DFT results

1. otavite (CdCO3) (R-3c): r2SCAN bulk modulus 106 GPa [experimental value: bulk modulus = 97 GPa (calcite structure, powder, 300 K, high-pressure energy-dispersive XRD)]
2. Ba2AuTe2F2 (P-4m2): r²SCAN+rVV10 interband ε2 (0.5 eV) 1.6, interband ε2 (0.75 eV) 0.34, interband ε2 (1 eV) 0.01, interband ε2 (1.25 eV) 0.20, interband ε2 (1.5 eV) 0.85, interband ε2 (2 eV) 1.6